Simulation summary

| compound | symmetry | system | method | remark | average volume per atom [Å^3/atom] | experiment |
|---|---|---|---|---|---|---|
| trigonal Al2 Ga1 N1 P2 | P3m1 | +0.5% biaxial strain in the (0001) plane | PBEsol | - | 17 | - |
| tetragonal beryllium monoxide | P4_2/mnm | - | PET-OMAD-S (machine-learned potential) | - | 7 | volume = 6.97 Å³/atom (diffraction) |
| AuIrS2 | R-3m | - | PET-OMAD-S+D3(BJ) (machine-learned potential) | - | 18 | - |
| hexagonal intermetallic BaLaZn4 | P6/mmm | - | r2SCAN+SOC | - | 25 | - |
| rhombohedral ordered In0.5Ga2.5BSb4 | R3m | -3% uniaxial strain along [11-20] | MACE-MPA-0+D3(BJ) (machine-learned potential) | - | 26 | - |
| tetragonal Ga2 S1 Te2 | I4_1md | - | HSE06 | - | 35 | - |
| monoclinic intermetallic La2Ag3Zn | Cm | - | PBEsol | - | 23 | - |
| hexagonal B2 Nb4 Sn1 Te1 | P-6m2 | +2.4% uniaxial strain along [11-20] | r2SCAN+SOC | - | 17 | - |
| chalcopyrite ZnGeSb2 | - | -3% biaxial strain in the (001) plane | r2SCAN | - | 28 | - |
| ZrPd3Au2 | Cmmm | - | PBEsol | - | 16 | - |
| orthorhombic ordered Mg0.75Cd0.25O | Cmmm | at 5 GPa | PET-OMat-S (machine-learned potential) | - | 10 | - |
| V8Rh | I4/mmm | +1.2% uniaxial strain along [001] | r2SCAN | - | 13 | - |
| hexagonal intermetallic SrZn5 | P6/mmm | - | HSE06 | - | 19 | SrZn5 (Pnma): volume = 19.59 Å³/atom (diffraction) |
| tetragonal Al2 As2 Ga1 P1 | I-4m2 | +1.2% biaxial strain in the (001) plane | PET-OMat-S (machine-learned potential) | - | 23 | - |
| tetragonal intermetallic TaPdZn2 | P4/mmm | - | OFR2 | - | 15 | - |
| monoclinic intermetallic MgHf2In | C2/m | - | PBEsol | - | 21 | - |
| GaAl3P2Sb2 | Cm | - | r2SCAN | - | 25 | - |
| trigonal Ac1 O6 Sc1 Te1 | P312 | +2% uniaxial strain along [0001] | PBEsol+D3(BJ) | - | 14 | - |
| rhombohedral BaTiO3 | R3m | +0.8% biaxial strain in the (0001) plane | PET-OMAD-S (machine-learned potential) | - | 13 | unstrained BaTiO3 (R3m): volume = 12.83 Å³/atom (diffraction) |
| trigonal ordered Ga0.25Al0.75As0.25Sb0.75 | P3m1 | - | PET-OMAD-S (machine-learned potential) | - | 28 | - |
| monoclinic mercury zinc cadmium selenide (HgZnCdSe3) | Cc | +1% uniaxial strain along [010] | r2SCAN | - | 27 | - |
| tetragonal dimercury difluoride | I4/mmm | at 8 GPa | LDA+SOC | - | 15 | HgF (I4/mmm) at ambient pressure: volume = 18.25 Å³/atom (diffraction) |
| tetragonal intermetallic ZrCuAg | P4/nmm | - | MACE-MPA-0 (machine-learned potential) | doubtful: it relaxed to a cell whose proportions differ from the given one's by over 8% | 18 | - |
| trigonal ordered Sc0.25Ga0.5Al0.25N | P3m1 | - | r2SCAN | - | 12 | - |